DFT-r2SCAN gives LuZnGe2 [P4/mmm, no. 123] a heat of formation of -0.36 eV/atom.
DFT-r2SCAN gives PbSc2S4 [Pnma, no. 62] an atomic volume of 21.7 Å³ per atom. Experimentally, it has a volume of 21.40 Å³/atom (diffraction).
evGW0 gives Ag2InGaO4 [P2/m, no. 10] a calculated bandgap of 2.01 eV.
DFT-r2SCAN predicts that Sc4Co7Ge6 [Im-3m, no. 229] has a site magnetic moment (max.) of 0.88 Bohr magnetons, a magnetic polarization J of 0.00 T and an abs(P(EF)) of 0.00 %.
DFT-r2SCAN gives Er3Cu4Ge4 (114) [Immm, no. 71] a surface energy per unit area of 1.45 J m⁻².
r2SCAN+rVV10 gives Hg7Cd24AuTe32 [P-42m, no. 111] a heat of formation of -0.41 eV/atom.
DFT-r2SCAN predicts that SbAs3Se6 [P21, no. 4] has a r2SCAN electronic dielectric constant of 9.36.
DFT-HSE06 predicts that LiDySe2 [R-3m, no. 166] (remark: 4f levels left out) has a calculated smallest direct gap of 3.55 eV and a calculated band gap including spin-orbit coupling of 2.15 eV.
DFT-HSE06 predicts that BiSbTe2S [R3m, no. 160] has a calculated smallest direct gap of 0.64 eV and a calculated band gap including spin-orbit coupling of 0.00 eV.
DFT-r2SCAN gives Sc3Hf2Sb3 [P63/mcm, no. 193] a degree of elongation of the equilibrium particle shape of 1, a particle flatness (Wulff model) of 1.01, an area fraction of the dominant facet family in the Wulff shape of 38 %, a weighted surface energy of the Wulff shape of 1.27 J m⁻², a formation energy of a 5 nm nanoparticle of -0.596 eV/atom and a sphericity (Wulff construction) of 0.96.
DFT-r2SCAN gives a neutral O vacancy defect (VO) in PtSnO4 [P2/m, no. 10] (O-rich regime) a defect formation enthalpy ΔHf of 3.10 eV.
the study of doping limits (r2SCAN, against HSE06's band edges) predicts that Mg2Sn2AsP3 [C2] has a depth of the n-type pinning level below the bottom of the conduction band of 0.059 eV and an EF − EV at the p-type doping limit of 0.58 eV.
DFT-r2SCAN gives V3W4Mo4 (010) [C2/m, no. 12] a work function Φ of 4.69 eV.
G0W0 with spin-orbit coupling gives ferroelectric LiTaO3 a calculated bandgap of 5.77 eV. In the lab, it shows a band gap of 4.7 eV.
DFT-r2SCAN predicts that Mg2ZnTe3 [Cc, no. 9] has an atomic volume of 32.0 Å³ per atom.
DFT-HSE06 gives K3AuGe4 [Pmmn] a calculated smallest direct gap of 1.30 eV.
DFT-r2SCAN predicts that Na2ReO3 [C2/m, no. 12] has a net magnetization of 0.00 μ_B/atom.
r2SCAN+rVV10 gives CsSrCl3 [Pnma, no. 62] a net magnetization of 0.00 μ_B/atom.
DFT-r2SCAN gives Ce2Ni4AlSi3 [P-4m2, no. 115] a modulus of elasticity in shear of 64 GPa and a modulus of elasticity of 163 GPa.
r2SCAN+rVV10 gives Ca6ZrSe8 [Fm-3m, no. 225] a compression modulus of 48 GPa.
r2SCAN+rVV10 predicts that Os2Si3 [P-4c2, no. 116] has a calculated bandgap of 0.84 eV. When Os2Si3 (Pbcn) is measured, the band gap is 2.3 eV (direct, approximate).
DFT-r2SCAN predicts that Al2CS [R-3m] has a compression modulus of 43 GPa.
DFT-r2SCAN gives weberite-type Y3TaO7 [C2221, no. 20] (without spin polarization) an atomic volume of 13.3 Å³ per atom. In experiments on Y3TaO7 (C2221), the volume is 13.17 Å³/atom (diffraction).
DFT-HSE06 gives TbGeO3Cl [C2/m, no. 12] (remark: 4f levels left out) a calculated bandgap of 5.94 eV.